Computed values

monoclinic PtTe5 (P2/m, #10) (shear strain of +3.38% between the [010] and [100] directions) was studied in PET-OMat-S (machine-learned potential) (remark: without LO-TO splitting), where its maximum zone-center phonon frequency (no LO-TO splitting) equals 154 cm-1.
cubic AgNi4Sn (F-43m, #216) was studied in PBEsol (remark: without LO-TO splitting), where its maximum zone-center phonon frequency (no LO-TO splitting) equals 360 cm-1.
tetragonal Ti2VAg (P42/mmc, #131) was studied in HSE06 (remark: without LO-TO splitting), where its maximum zone-center phonon frequency (no LO-TO splitting) equals 349 cm-1.
Within B3LYP, argutite (GeO2) (shear strain of +4.5% between the [001] and [110] directions) (remark: without LO-TO splitting) is found to have a maximum zone-center phonon frequency (no LO-TO splitting) of 838 cm-1. Measurements on unstrained GeO2 (rutile-type, P42/mnm) find a highest zone-centre phonon of 873 cm⁻¹ (300 K, micro-Raman spectroscopy).
Within r²SCAN+D3(BJ), monoclinic ordered Al2Se1.5S1.5 (Cm, #8) (remark: without LO-TO splitting) is found to have a maximum zone-center phonon frequency (no LO-TO splitting) of 513 cm-1.
Within r²SCAN, orthorhombic Ga3GeSe2 (Immm, #71) (remark: without LO-TO splitting) is found to have a maximum zone-center phonon frequency (no LO-TO splitting) of 179 cm-1.
Within HSE06, tetragonal SrPdP (I41md, #109) (remark: without LO-TO splitting) is found to have a maximum zone-center phonon frequency (no LO-TO splitting) of 301 cm-1.
Within PET-MAD-S 1.6 (machine-learned potential), rock-salt TiC (Fm-3m, #225) (+1.5% axial strain in the [001] direction) (remark: without LO-TO splitting) is found to have a maximum zone-center phonon frequency (no LO-TO splitting) of 475 cm-1.
Within r²SCAN, RbHS (Cmcm) (-1% biaxial strain in the (001) plane) (remark: without LO-TO splitting) is found to have a maximum zone-center phonon frequency (no LO-TO splitting) of 2634 cm-1.
rhombohedral IrCo3Si4 (R3, #146) was studied in PET-OMAD-S (machine-learned potential) (remark: without LO-TO splitting), where its maximum zone-center phonon frequency (no LO-TO splitting) equals 432 cm-1.
Within PBEsol, hexagonal Ni2Si3 (P63/mmc, #194) (remark: without LO-TO splitting) is found to have a maximum zone-center phonon frequency (no LO-TO splitting) of 381 cm-1.
rhombohedral ordered Ge0.5Si5.5C (R3m, #160) (-2.4% axial strain in the [0001] direction) was studied in SevenNet-0 (machine-learned potential) (remark: without LO-TO splitting), where its maximum zone-center phonon frequency (no LO-TO splitting) equals 687 cm-1.
tetragonal ordered AgI0.75Br0.25 (I-42m, #121) was studied in r²SCAN (remark: without LO-TO splitting), where its maximum zone-center phonon frequency (no LO-TO splitting) equals 124 cm-1.
Within r²SCAN, Hf4BN3 (Pm-3m) (remark: without LO-TO splitting) is found to have a maximum zone-center phonon frequency (no LO-TO splitting) of 624 cm-1.
orthorhombic GeSiC (Imm2, #44) (-3% axial strain in the [100] direction) was studied in PET-OMAD-S (machine-learned potential) (remark: without LO-TO splitting), where its maximum zone-center phonon frequency (no LO-TO splitting) equals 728 cm-1.
orthorhombic Zr2AgIn (Pmm2, #25) was studied in PBEsol (remark: without LO-TO splitting), where its maximum zone-center phonon frequency (no LO-TO splitting) equals 204 cm-1.